compound, symmetry, system, method, remark, calculated band gap [eV], lab value
Cr₂TiHf₂N₅, No. 44, -, GGA-PBEsol, -, 0.00, -
MgZrPdCu, No. 216, "(1 1 0) slab, 6.8 Å film", r²SCAN, -, 0.00, -
Mo₄Cr, No. 87, "(1 1 0) slab, 9.7 Å film", HISS, -, 0.00, -
Li₂BaSrBi₂, No. 164, -, HSE12s, -, 0.94, -
Bi₂InSbTe₆, -, "(010) slab, about 10 Å thick (on the ordered crystal's own axes), with Sc for the outermost Sb", HISS, -, 0.00, -
YInGaN3, P21, -, GGA-PBEsol, -, 1.69, -
palmierite-type Sr₃V₂O₈, -, -, DD-r2SCANH, -, 6.55, "optical gap = 3.85 eV (rhombohedral, fundamental absorption boundary, optical absorption)"
Ru5Rh, -, "(100) film, about 12 Å thick ({10-11} on the underlying hexagonal axes), with Ag for the outermost Ru", HSE, -, 0.00, -
K₂TlFeO₄, No. 82, -, evGW0@r2SCAN, not the ground state, 1.70, -
SrH₂PbO₂Br₂, No. 8, "(0 1 0) slab, 6.0 Å film", sX-LDA, -, 3.80, -
Ca3IrSn3, C2/m, "(110) surface, 8.4 Å film", HSE, -, 0.00, -
AuCuAgIn₄, No. 1, -, HSE, -, 0.00, -
NbTi₂Mo₂S₁₀, No. 8, "two-dimensional (2D) nanosheet, 2 layers", HSE06+D3(BJ), -, 0.00, -
TiRh3, Pm-3m, "(111) surface, 8.8 Å film", MS-PBEl, -, 0.00, "bulk TiRh3 (Pm-3m): band gap = 0 eV (a metal, no gap)"
PdPtSi₂, No. 31, -, rMS-RPBEl, -, 0.00, -
SrCaAs₂P₄, No. 1, -, HSE, -, 1.09, -
Sr2Pd2Bi3, C2/m, "(100) surface, 10.6 Å film", r²SCAN, -, 0.00, -
Cd₄TeS₂Se, No. 8, -, HSE, -, 1.32, -
Sr₄SnO₆, No. 167, -, HSE, -, 4.65, -
Cu₂ZnI₄, No. 121, "(1 0 1) slab, 10.6 Å film", HSE, -, 3.42, "Cu2ZnI4 (I-42m): band gap = 3.1 eV (film, optical absorption)"
MnFeIr₄Ga₈, No. 12, -, HSE, -, 0.00, -
CoPt₂, No. 63, -, PBEsol+DMFT, -, 0.00, -
YAuGe, Cmc21, -, HSE, -, 0.00, "YAuGe (P63mc): band gap = 0 eV (a metal, no gap)"
CeRh₂B₂C, No. 139, "(1 0 0) slab, 3.8 Å film", BEEF-vdW, -, 0.00, "bulk CeRh2B2C (I4/mmm): band gap = 0 eV (a metal, no gap)"